Computed values

Measurements on Ni2FeSe4 (C2/m) find a band gap of 0 eV (metallic, no gap). According to r2SCAN meta-GGA, cubic Ni2FeSe4 in Fd-3m has a calculated bandgap of 0.00 eV.
At the r2SCAN meta-GGA level, tetragonal RbFeCl3 in I4/mcm shows a calculated bandgap of 0.92 eV.
According to DD-r²SCANH, orthorhombic K2TiP2 in Ibam has a calculated bandgap of 1.35 eV.
At the r²SCAN+rVV10 level, Na2LiYBi2 in P-4m2 shows a calculated bandgap of 1.47 eV.